DFT results

BiSn [Fm-3m, #225], -1% uniaxial strain along [110]
functional: PBE+D3(BJ)
cell volume per atom: 31.3 Å3/atom

Mo2CoS4 [C2/m], -0.75% biaxial strain in the (010) plane
functional: GFN1-xTB (tight binding)
cell volume per atom: 15.9 Å3/atom
experiment: unstrained Mo2CoS4 (C2/m): volume 15.82 Å³/atom (diffraction)

AlN
functional: GGA-PBE
cell volume per atom: 10.6 Å3/atom
experiment: volume 10.43 Å³/atom (diffraction)

AsPTa2 [P-6m2, #187]
functional: GGA-PBEsol
cell volume per atom: 16.2 Å3/atom

O6SnSr2Ti [P4/mmm, #123]
functional: SevenNet-l3i5 (machine-learned potential)
cell volume per atom: 13.1 Å3/atom

AlAsBSb [P3m1, #156]
functional: revPBE
cell volume per atom: 21.7 Å3/atom

AlIn3P4 [R3m, #160], -1% biaxial strain in the (0001) plane
functional: PET-OMAD-S (machine-learned potential)
cell volume per atom: 23.8 Å3/atom

GeNbSiTa [Pmm2, #25], at 6 GPa
functional: GGA-PBEsol
cell volume per atom: 15.6 Å3/atom

In4S3Se [P-3m1, #164], P-3m1 order with 0% unlike pairs
functional: MACE-MPA-0+D3(BJ) (machine-learned potential)
cell volume per atom: 28.0 Å3/atom

O3SrTi [P6_3/mmc, #194], +3.6% biaxial strain in the (0001) plane
functional: CHGNet 0.3.0 (machine-learned potential)
cell volume per atom: 13.3 Å3/atom
experiment: unstrained O3SrTi (Pm-3m): volume 11.91 Å³/atom (diffraction)

CdIMgP [P3m1, #156], -0.5% biaxial strain in the (0001) plane
functional: PET-OMAD-S+D3(BJ) (machine-learned potential)
cell volume per atom: 28.6 Å3/atom

Ge2LaPd2 [I4/mmm, #139], at 4 GPa
functional: PET-MAD-S 1.6 (machine-learned potential)
cell volume per atom: 18.6 Å3/atom

K2NbO6Ta [R3m, #160], -4.5% biaxial strain in the (11-20) plane
functional: r²SCAN
cell volume per atom: 12.1 Å3/atom

Co4GeSi3 [R3, #146], +1% uniaxial strain along [0001]
functional: MACE-MPA-0 (machine-learned potential)
cell volume per atom: 11.2 Å3/atom

Au2AgSn [P-6m2], -2% biaxial strain in the (0001) plane
functional: LDA
cell volume per atom: 20.4 Å3/atom

SnSi2Ge3 [P3m1], +1.6% uniaxial strain along [1-100]
functional: GGA-PBEsol
cell volume per atom: 23.9 Å3/atom

Ti3C2 [R3m], +2% biaxial strain in the (0001) plane
functional: GGA-PBE
cell volume per atom: 12.5 Å3/atom

HfN2Ti [P4/mmm, #123]
functional: MACE-MPA-0 (machine-learned potential)
cell volume per atom: 10.8 Å3/atom

Nb2NiO8V [Cm, #8]
functional: PBE+U
cell volume per atom: 11.6 Å3/atom

RuNiAl2 [P4/mmm], +1.6% biaxial strain in the (001) plane
functional: LAK
cell volume per atom: 13.2 Å3/atom

NbO6Pb2Ru [P4/mmm, #123], -1.5% biaxial strain in the (001) plane
functional: MACE-MPA-0 (machine-learned potential)
cell volume per atom: 13.3 Å3/atom

fluorite TiO2 [Fm-3m]
functional: r2SCAN+rVV10
cell volume per atom: 9.2 Å3/atom
experiment: TiO2 (P42/mnm): volume 10.41 Å³/atom (diffraction)

Si7Sn [P-43m, #215], +1% biaxial strain in the (001) plane
functional: AM05
cell volume per atom: 21.9 Å3/atom

CrHf2N4Ti [P2/m, #10]
functional: MACE-MPA-0 (machine-learned potential)
cell volume per atom: 10.4 Å3/atom

GeMoSi3Ti3 [Pmm2, #25], -1.2% biaxial strain in the (001) plane
functional: GGA-PBEsol
cell volume per atom: 14.4 Å3/atom

NbO4Y [P2_1/c, #14], -1.5% biaxial strain in the (100) plane
functional: GGA-PBEsol
cell volume per atom: 12.7 Å3/atom
experiment: unstrained NbO4Y (C2/c): volume 12.22 Å³/atom (diffraction)

NbTa5C6 [P-3m1]
functional: r²SCAN
cell volume per atom: 11.1 Å3/atom

PbMgSSe [Pmm2]
functional: MACE-MPA-0 (machine-learned potential)
cell volume per atom: 27.1 Å3/atom

Ge5Si6Sn [P3m1, #156]
functional: GGA-PBEsol
cell volume per atom: 22.2 Å3/atom

CoCuPd [P-3m1, #164], +1.5% biaxial strain in the (0001) plane
functional: SevenNet-0 (machine-learned potential)
cell volume per atom: 13.3 Å3/atom

Bi [Fm-3m, #225]
functional: GGA-PBE
remark: doubtful
cell volume per atom: 31.7 Å3/atom
experiment: Bi (R-3m): volume 34.99 Å³/atom (4 K, diffraction)

Pd, -2% biaxial strain in the (110) plane
functional: MEAM (force field)
cell volume per atom: 14.5 Å3/atom
experiment: unstrained Pd (Fm-3m): volume 14.75 Å³/atom (diffraction)